Calculated properties

## Ga3V3N8 in Pm, +1.5% uniaxial strain along [001]
PET-OMat-S (machine-learned potential) results
volume: 13 Å³/atom

## PbGeSi14 in P-4m2
PBEsol results
volume: 21 Å³/atom

## half-Heusler ScPtSb in F-43m
LDA results
volume: 21 Å³/atom

## ordered Al0.25Ga0.75N in P3m1
AM05 results
volume: 11 Å³/atom

## MoIr in P-3m1
PBEsol results
volume: 15 Å³/atom
measured: MoIr (Pmma): volume 14.64 Å³/atom (diffraction)

## KLaTi2O6 in I-42m
PBE results
volume: 12 Å³/atom

## HfSnP2I2 in Pm, -1% biaxial strain in the (100) plane
PBE+D3(BJ) results
volume: 27 Å³/atom

## Co2Si-type dinickel germanide, -1% biaxial strain in the (100) plane
PBE results
volume: 12 Å³/atom

## Nb5MoN6 in P-6m2
PET-OMat-S (machine-learned potential) results
volume: 11 Å³/atom

## tetragonal potassium chlorostannate, -1.5% uniaxial strain along [001]
r²SCAN results
volume: 28 Å³/atom
measured: unstrained K2SnCl6 (P4/mnc): volume 27.61 Å³/atom (diffraction)

## SnGe2SiO8 in Imm2, at 8 GPa
LDA results
volume: 9 Å³/atom

## Pb6C5Ge in P3m1
rev-vdW-DF2 results
volume: 21 Å³/atom